LiH (space group Fm-3m) was studied in PBEsol+D3(BJ), where its shear modulus (Hill average) equals 50.86 GPa, its Young's modulus (Hill average) equals 108.6 GPa, its elastic constant C11 equals 109.9 GPa, its elastic constant C12 equals 7.85 GPa and its elastic constant C44 equals 50.75 GPa. Experiment gives it a shear modulus of 35.6 GPa (powder, ultrasonic pulse-echo), a Young's modulus of 79.3 GPa (polycrystal, 298 K, 7Li isotope, Voigt average of single-crystal constants, ultrasound), a C11 of 66.33 GPa (single crystal, 298 K, natural Li isotopes, adiabatic), a C12 of 14.93 GPa (B1, single crystal, 298 K) and a C44 of 47.2 GPa (0 K, adiabatic, 7Li isotope).
Within PBEsol, ZnSc2Sb4 (space group P-4m2) (+1.6% biaxial strain in the (001) plane, other dimensions held) (remark: doubtful) is found to have an energy relative to the unstrained cell of 6.101 meV/atom.
TaMo2VSe8 (space group P3m1) (on the lattice of VMo2TaS8) was studied in HSE06, where its theoretical band gap equals 0.00 eV.
Within PBEsol, La3CuGeS7 (space group P63) (remark: doubtful) is found to have a mean electron effective mass of 0.80 electron masses.
BaAlSiF (space group P4/nmm) was studied in PET-MAD-S 1.6 (machine-learned potential), where its bulk modulus equals 52 GPa.
Au2HgMg3 (space group P4/mmm) (on the lattice of Mg3IrAu2) was studied in LDA, where its theoretical band gap equals 0.00 eV.
C3H6N8O (space group P2_1/c) was studied in r2SCAN+D3(BJ), where its volume equals 9.3 Å³ per atom. In experiments on it, the volume is 9.62 Å³/atom (116 K, diffraction).
CrAgCuO4 (space group I-4) was studied in HSE06, where its density equals 4.396 g/cm³, its mean distance to the nearest neighbour equals 1.802 Å, its lattice constant a equals 5.133 Å, its lattice constant c equals 8.238 Å and its mean distance from the Cu site to its 4 nearest neighbours equals 2.013 Å.